rock-salt indium monoarsenide, [110] axis strained uniaxially by -4.5% by hybrid DFT (HSE06) → calculated band gap Eg 0.00 eV; vs observed: unstrained InAs (F-43m): band gap = 0.36 eV
aluminum orthotantalate (Cmmm, No. 65) by DFT (PBEsol) → calculated band gap Eg 1.81 eV
thallium bismuth diselenide (R3m, No. 160) by optB88-vdW → calculated band gap Eg 0.38 eV
hafnium niobium phosphide (HfNbP2) (R3m, No. 160) by optPBE-vdW → calculated band gap Eg 0.00 eV
cesium lanthanum indium iodide (CsLaIn2I6) (R3, No. 146), -0.8% (0001) biaxial strain by DFT (r2SCAN) → calculated band gap Eg 2.29 eV
RbNaCa2AsSb (P4mm) by GW (G₀W₀@LDA) → calculated band gap Eg 1.41 eV
barium zirconium titanium oxide (Ba2ZrTiO6) (Fm-3m, No. 225) by TM → calculated band gap Eg 2.46 eV; vs observed: Ba2ZrTiO6 (alloy, Pm-3m): band gap = 3.3 eV (diffuse reflectance)
SnGeS4 (P-42c) by PBEsol0 → calculated band gap Eg 2.89 eV
cuprous nitrate (R-3c, No. 167) by hybrid DFT (HSE06) → calculated band gap Eg 1.46 eV
ZnSiN2 (P3m1) by GLLB-SC → calculated band gap Eg 1.98 eV
tantalum selenide (TaSe4) (P4/mcc, No. 124) by WC → calculated band gap Eg 0.00 eV
caesium azide (P4/mmm, No. 123) by DFT (r2SCAN) → calculated band gap Eg 4.23 eV
calcium aluminum gallium oxide (CaAlGa3O7) (P1, No. 1), [010] axis strained uniaxially by +2% by hybrid DFT (HSE06) → calculated band gap Eg 4.75 eV
In2Ga3BSb6 (Pmm2) by optB88-vdW → calculated band gap Eg 0.00 eV
Zn2GeTe4 (I-4, No. 82) by r2SCAN+rVV10 → calculated band gap Eg 0.72 eV
Cs3RbLi2P2 (Pm), -1.5% uniaxial strain along [100] by HSEsol → calculated band gap Eg 1.53 eV
alpha-PbO2-type GeO2 (Pbcn) by DD-RSH-CAM → calculated band gap Eg 5.56 eV; vs observed: GeO2 (rutile, P42/mnm): band gap = 4.68 eV (10 K, optical absorption)
molybdenum(IV) selenide (Pa-3, No. 205) by HISS → calculated band gap Eg 0.00 eV; vs observed: MoSe2 (2H, P63/mmc): band gap = 1.08 eV (300 K, photocurrent spectroscopy)
molybdenum tungsten boride (Mo2WB6) (R-3m, No. 166) by LDA (VWN) → calculated band gap Eg 0.00 eV
Ga4PN3 (Pm-3m, No. 221) by DFT (PBEsol) → calculated band gap Eg 0.00 eV
In5P4Sb (Cm, No. 8), +3% strain along the [100] axis, no transverse cell relaxation by hybrid DFT (HSE06) → calculated band gap Eg 0.47 eV
orthorhombic TiNiSi (Pnma, No. 62) by DFT (PBEsol) → calculated band gap Eg 0.00 eV
intermetallic BaSrCuGa (R3m, No. 160) by DFT (LDA) → calculated band gap Eg 0.00 eV
Rb4AlGa3Si2Ge2 (Imm2, No. 44) by r2SCAN50 (remark: doubtful: the k-mesh, or the interpolation on it, may be too coarse) → calculated band gap Eg 2.21 eV